Computed values

Ti2MoN3 (Immm), at 3 GPa by r2SCAN meta-GGA -> volume 9.6 Å³ per atom
SrLa4Mg (P4/mmm) by r2SCAN meta-GGA -> bulk modulus 23 GPa
rhombohedral FeCu₃Ni₃ (R3m) by EAM (force field) -> volume 11.4 Å³ per atom
tetragonal Ni₂Ir₄GaAl (P4/mmm) by DFT-LDA (remark: doubtful) -> volume 12.6 Å³ per atom
high-pressure clinoenstatite (magnesium metasilicate) (C2/c), +5.4% shear strain between [001] and [010] by HSE06+BSE -> refractive index at 589 nm with excitons 1.720 [experiment: unstrained MgSiO3 (enstatite): refractive index = 1.65 (approximate average index)]
beta-aluminum titanate by TASK -> mean electron effective mass 2.59 electron masses
Na2AuGaF6 (C2/m), +1% biaxial strain in the (100) plane, other dimensions held by r2SCAN meta-GGA -> calculated smallest direct gap 3.574 eV
orthorhombic TiTaIrNi₅ (Pmm2) by r2SCAN meta-GGA -> volume 12.3 Å³ per atom
cubic Mg₄Co₈Al₃Si (Pm3̄m) by r2SCAN+rVV10 -> formation energy -0.13 eV per atom
TaCu (Cmme), on the lattice of TaAu by MACE-MPA-0 (machine-learned potential) -> shear modulus (Hill average) 22.30 GPa, Young's modulus (Hill average) 57.89 GPa, Poisson's ratio (Hill average) 0.298, longitudinal speed of sound in a polycrystal 2.621 km/s, transverse speed of sound in a polycrystal 1.406 km/s, elastic Debye temperature 178.4 K
monoclinic Sn₆Se₅ (C2/m), on the lattice of Pb6Se5 by HSE06 hybrid DFT -> calculated band gap 0.00 eV
tetragonal FeCo₅Li₂ (I4/mmm), -1.6% uniaxial strain along [100] by DFT (PBEsol) -> lattice constant c 11.08 Å, density 7.042 g/cm³, mean distance to the nearest neighbour 2.385 Å, shortest distance from Fe to its first shell of neighbours 2.374 Å, longest distance from Fe to its first shell of neighbours 2.394 Å, mean transverse strain 0.637 %
rhombohedral CoSnH₆ (R3̄) by PBEsol+DMFT -> calculated band gap 0.00 eV
tetragonal In₇P₅As₂ (I4̄m2), +4.5% biaxial strain in the (100) plane, other dimensions held by HSE06 hybrid DFT -> calculated smallest direct gap 0.359 eV
tetragonal Hf₄CoP (P4/mcc), -2.25% uniaxial strain along [001], other dimensions held by r2SCAN meta-GGA -> density of states within about 0.4 eV of the Fermi level 0.854 states/eV per atom, uniaxial stress, positive in tension -5.546 GPa
L12 TiPd₃ by rVV10 -> volume 15.4 Å³ per atom [experiment: volume = 13.94 Å³/atom (diffraction)]
monoclinic C₂H₁₂F₆N₆Ti (C2/m), at 2 GPa by r2SCAN+D3(BJ) (remark: without LO-TO splitting) -> highest zone-center phonon frequency 3584 cm⁻¹
monoclinic La₂Y₂PtCu₃ (Cm) by DFT (PBEsol) -> density of states within about 0.4 eV of the Fermi level 0.864 states/eV per atom, energy relative to the Pmm2 order with 75% unlike pairs -4.145 meV/atom
wurtzite magnesium telluride by WC -> mean electron effective mass 0.17 electron masses
monoclinic CoNi₂Pt₃Al₆ (Pm), on the lattice of CoNi2Cu3Al6 by HSE06 hybrid DFT -> net magnetic moment 0.16 μB per atom
Mg3Zn3S4Se2 (P3m1), +1% uniaxial strain along [1-100] by HSE06 hybrid DFT -> lattice constant a 4.011 Å, lattice constant c 19.49 Å, density 3.419 g/cm³, mean distance to the nearest neighbour 2.406 Å, shortest distance from S to its first shell of neighbours 2.347 Å, longest distance from S to its first shell of neighbours 2.459 Å
monoclinic PbMgSn₂SeS₃ (Cm), on the lattice of PbCdSn2SeS3 by MGGAC -> mean electron effective mass 0.32 electron masses
rock-salt barium sulfide, +2.4% biaxial strain in the (111) plane by DFT (PBEsol) -> lowest optical phonon at the zone centre (negative if imaginary) 134.2 cm⁻¹, mean electronic relative permittivity 4.952, long-wavelength refractive index (mean over directions) 2.225, birefringence (extraordinary less ordinary index) -0.021 [experiment: unstrained BaS (Fm-3m): refractive index = 2.15 (at 589 nm); unstrained BaS (rock-salt, Fm-3m): electronic permittivity = 4.64]
montroydite (HgO) (Pnma), -2.4% uniaxial strain along [010] by rev-vdW-DF2 -> hole mass (harmonic mean over directions) 1.261 m_e, median energy of the optical transitions 4.886 eV, energy relative to the unstrained cell 1.564 meV/atom, uniaxial stress, positive in tension -1.082 GPa
orthorhombic CsRb₃P₂Br₁₀ (Pmm2), at 1.5 GPa by r2SCAN meta-GGA -> calculated smallest direct gap 2.677 eV
monoclinic Sr₅S₄Se (C2/m) by MACE-MPA-0 (machine-learned potential) (remark: without LO-TO splitting) -> highest zone-center phonon frequency 221 cm⁻¹
rhombohedral CdGeCl₆ (R3̄) by GLLB-SC -> calculated smallest direct gap 3.305 eV
Y8ON (C2) by AM05 -> density of states within about 0.2 eV of the Fermi level 1.332 states/eV per atom
trigonal Pb₄Mg₂Se₅Te (P3̄m1) by DFT (PBEsol) -> formation energy -0.69 eV per atom
trigonal LaAl₂Si₂ (P3̄m1) by SevenNet-0 (machine-learned potential) -> formation energy -0.45 eV per atom
tetragonal Sc₃CoPt₂ (P4/mmm) by PBEsol+SOC -> calculated band gap 0.00 eV
Ta4NbC4 (I4/m) by r2SCAN meta-GGA -> density of states within about 0.2 eV of the Fermi level 0.324 states/eV per atom